| compound | space group | system | method | remark | result | observed |
|---|---|---|---|---|---|---|
| ordered Ta0.5Nb0.5P | P4/mmm, No. 123 | - | r2SCAN+SOC | - | DOS within ~0.2 eV of E_F 0.676 states/eV per atom | - |
| BPSe4 | I-4, No. 82 | - | PET-OMAD-S (machine-learned potential) | - | minimum optical phonon frequency ω_min at the Γ point (imaginary modes negative) 69.04 1/cm; lattice thermal conductivity at 300 K, averaged over x, y and z 4.695 W/m·K; 300 K lattice thermal conductivity (LTC) transverse to the c axis 4.438 W/m·K; lattice contribution to the c-axis thermal conductivity at 300 K 5.207 W/m·K; direction-averaged lattice contribution to the thermal conductivity at 300 K with every element isotopically pure 4.838 W/m·K | - |
| MgAl2GeN4 | I-4, No. 82 | - | DFT-r2SCAN | - | average electron effective mass 0.28 mₑ | - |
| SnB3 | R-3m, No. 166 | - | DFT (LDA) | - | DOS within ~0.2 eV of E_F 0.226 states/eV per atom | - |
| B1 TaC | - | ε_biax = +1.6% in the (001) plane | DFT-PBEsol | - | atomic volume 11.2 Å³ per atom | unstrained TaC (Fm-3m): volume 11.04 Å³/atom (diffraction) |
| wurtzite SiC | - | (10-10) biaxial strain, ε_∥ = -2.25%, ε_⊥ = 0 | EDIP (force field) | without LO-TO splitting | highest-frequency Γ mode without LO–TO splitting 1117 1/cm | unstrained SiC (3C (zinc blende), F-43m): highest zone-centre phonon 797.5 cm⁻¹ (292 K, FTIR reflectance) |
| Hf2TiCN2 | P-3m1, No. 164 | - | DFT-PBEsol | - | formation energy -1.59 eV atom⁻¹ | - |
| Sr3Ga3SiGe2H3 | R3, No. 146 | - | DFT (LDA) | doubtful: the gap is so narrow that the bands may be inverted | directionally averaged hole effective mass (harmonic mean) 0.252 mₑ | - |
| Co2ZrSi2 | I4/mmm, No. 139 | - | rev-vdW-DF2 | - | atomic volume 13.4 Å³ per atom | - |
| CaPd2P2 | I4/mmm, No. 139 | - | DFT-PBEsol | - | mass density 6.428 g/cm³; average nearest-neighbor distance ⟨d_NN⟩ 2.467 Å; a 4.113 Å; lattice constant c 9.615 Å; mean distance between the palladium site and the 4 closest atoms 2.443 Å | a = 4.147 Å (ThCr2Si2 type, X-ray powder diffraction) |
| B2AsSb | R3m, No. 160 | uniaxially strained by -3% along [0001] | PBE0@PBE | - | calculated E_gap 1.93 eV | - |
| YCu | Pm-3m | - | PET-OMAD-S (machine-learned potential) | - | atomic volume 20.1 Å³ per atom | - |
| hexagonal close-packed Re | - | ε_biax = +1.5% in the (10-10) plane | PET-MAD-S 1.6 (machine-learned potential) | - | atomic volume 15.0 Å³ per atom | unstrained Re (P63/mmc): volume 14.71 Å³/atom (diffraction) |
| 4H-Ag | P63/mmc | - | DFT-PBEsol | - | basal-plane resistivity due to electron-phonon scattering at 300 K 1.880 μΩ cm; ρ_c (phonon-limited, 300 K) 1.775 μΩ cm; total EPC strength λ 0.131; electron mean free path (EMFP) at 300 K 47.69 nm | Ag (Fm-3m): electron–phonon coupling constant 0.1 (point-contact (transport-like) lambda, free-electron model, point-contact spectroscopy); Ag (fcc, Fm-3m): resistivity 1.6 μΩ cm (293 K) |
| half-Heusler TiCoSb | F-43m | +2.4% biaxial strain in the (001) plane, other dimensions held | DFT-PBEsol | - | average nearest-neighbor distance ⟨d_NN⟩ 2.559 Å; d_min(Co–first shell) 2.559 Å; d_max from Co to its first coordination shell 2.559 Å | - |
| K4HCl3 | Pm-3m, No. 221 | - | DFT-r2SCAN | doubtful: it includes the strain energy of another functional's geometry | enthalpy of mixing ΔH_mix from the Fm-3m end members KCl and KH 20.26 meV atom⁻¹ | - |